Calculated properties

SnHfSe$_2$Te$_2$ in P2/m was studied in rVV10, where its volume equals 30.6 Å³/atom.

Within DFT-PBEsol, Cd3SSe2 in P-3m1 is found to have a volume of 21.5 Å³/atom.

Within WC, diamond cubic elemental tin is found to have a volume of 35.4 Å³/atom. Measurements on Sn (Fd-3m) find a volume of 34.19 Å³/atom (diffraction).

Sr$_4$TeSe$_3$ in Pm$\bar{3}$m was studied in PET-OMAD-S (machine-learned potential), where its volume equals 31.4 Å³/atom.

Within DFT-PBE, In$_3$AsP$_2$ in P4mm is found to have a volume of 22.9 Å³/atom.

Al$_2$SbAs in Pmn2$_1$ was studied in DFT-PBEsol, where its volume equals 25.9 Å³/atom.

Within MACE-MPA-0 (machine-learned potential), ZnCdIn4O8 in F-43m is found to have a volume of 13.9 Å³/atom.

Within vdW-DF-cx, Zn$_2$Mg$_3$CdSe$_6$ in P3m1 is found to have a volume of 25.6 Å³/atom.